[AM05] magnesium gallium selenide (Fd-3m): bulk modulus K = 61 GPa
[MACE-MPA-0 (machine-learned potential)] Hg2Zn4SeTe5 (P3m1) (remark: without LO-TO splitting): highest Γ-point phonon frequency = 189 cm-1
[DD-PBE0] alpha-quartz SiO2 (P3221), +2% biaxial strain in the (0001) plane, other dimensions held: theoretical smallest direct gap = 10.61 eV [experiment: unstrained SiO2 (P42/mnm): optical gap 8.75 eV (single crystal, 290 K, optical absorption threshold)]
[DFT (LDA)] SiGe7 (P-4m2), at 2 GPa: theoretical band gap = 0.26 eV
[vdW-DF-cx] nitrate of potash (R3m): formation energy from the elements = -1.19 eV per atom [experiment: KNO3 (niter, Pnma): formation enthalpy -1.025 eV/atom (298 K)]
[PET-MAD-S 1.6 (machine-learned potential)] Zn2ZrO4 (Imma): shear modulus (VRH average) = 60.20 GPa, modulus of elasticity (Hill average) = 160.0 GPa, Poisson's ratio (Voigt–Reuss–Hill average) = 0.329, speed of sound (longitudinal, polycrystalline) = 6.409 km/s, S-wave velocity of the polycrystalline material = 3.236 km/s, elastic Debye temperature θD = 474.4 K
[PET-MAD-S 1.6 (machine-learned potential)] ZnLaPtAu (R3m): bulk modulus K = 90 GPa
[DFT-r2SCAN] Ta5Pt (C2/m), +1.5% isotropic strain within the (100) plane: V/N = 17.7 Å³ per atom
[DFT-PBEsol] NiAgAl2 (Fm-3m): average DOS within approximately ±0.2 eV of the Fermi level = 0.235 states/eV per atom, ⟨vF⟩ = 10.54 10⁵ m/s, shear modulus (VRH average) = 42.47 GPa, modulus of elasticity (Hill average) = 115.8 GPa, elastic constant C11 = 164.7 GPa, elastic constant C12 = 130.5 GPa
[DFT (LDA)] TaB (Cmcm), -0.75% uniaxial strain along [001]: average DOS within approximately ±0.2 eV of the Fermi level = 0.218 states/eV per atom, ⟨vF⟩ = 6.476 10⁵ m/s
[r2SCAN+SOC] Zn2HgSe3 (I212121): V/N = 22.3 Å³ per atom
[DFT-r2SCAN] Cs3AgAuI (I4/mmm): ε∞ (isotropic average) = 4.765, mean long-wavelength refractive index = 2.183
[DD-RSH-CAM] SnHfSi2O8 (Cmm2): theoretical smallest direct gap = 5.943 eV
[DFT (LDA)] PbSiGe6 (I-4) (remark: doubtful: it includes the strain energy of another functional's geometry): formation energy from the elements = 0.10 eV per atom
[DFT-HSE06] MgZn3Hg2S5Se (Cm): lowest q = 0 optical phonon frequency ν_opt (minus sign if imaginary) = 23.90 cm-1
[PET-OMat-S (machine-learned potential)] Co2Ni4AlGe5 (I4/mmm): V/N = 12.6 Å³ per atom